First-principles data

With DFT (PBEsol), we obtain for FeBC in P6_3mc a density of states within about 0.2 eV of the Fermi level of 0.420 states/eV per atom, a spin polarisation near the Fermi level of -24.74 % and a largest spin moment on one atom of 2.422 μB.
Calculations on Cu2NI in I-4m2 with DFT (LDA) yield an energy of formation of 0.16 eV/atom.
Calculations on an atomically thin sheet of ScSbSeTe2 with hybrid DFT (HSE06) (remark: doubtful) yield an electron affinity of 4.47 eV.
With DFT (r2SCAN), we obtain for MoAl5 in P6_322 (uniaxial strain ∥ [0001]: +2%) a mean transverse strain of -0.354 %.
With DFT (PBE), we obtain for AlGaP2 in R3m a shear modulus (Hill average) of 49.07 GPa, a Young's modulus (Hill average) of 122.1 GPa, an elastic constant C11 of 153.8 GPa, an elastic constant C12 of 47.29 GPa and an elastic constant C13 of 37.86 GPa.
With DFT (r2SCAN), we obtain for ordered MnS0.5Se0.5 in R-3m (biaxially strained by +3% in the (0001) plane) a net moment of 0.00 μB/atom.
With DFT (PBEsol), we obtain for CaMn2Sb2 in P-3m1 (biaxially strained by -1.6% in the (0001) plane) a net moment of 0.00 μB/atom.
Calculations on In2Ga2N3As in P3m1 (under 2 GPa pressure) with DFT (LDA) (remark: doubtful: the k-mesh, or the interpolation on it, may be too coarse) yield a density of states within about 0.2 eV of the Fermi level of 0.203 states/eV per atom.
Calculations on GeSnO3 in Amm2 with GW (G0W0 from PBE) yield a calculated band gap of 2.28 eV.
With rSCAN, we obtain for ordered Ga0.5Al0.5As0.25P0.75 in Fmm2 a hole mass (harmonic mean over directions) of 0.266 m_e.
With PBE+D4, we obtain for zinc-blende BN (+2% biaxial strain in (001), no Poisson relaxation) (remark: without LO-TO splitting) a top optical phonon of 1005 cm-1. When unstrained BN (zinc blende (cubic), F-43m) is measured, the highest zone-centre phonon is 1056 cm⁻¹ (Raman scattering).
Calculations on CsCl-type MgAg with DFT (PBEsol) yield a density of states within about 0.2 eV of the Fermi level of 0.279 states/eV per atom, a mean Fermi velocity of 12.71 10⁵ m/s, a Drude plasma energy (mean over directions) of 8.507 eV and a resistivity times mean free path, ρλ (mean over directions) of 9.123 10⁻¹⁶ Ω m².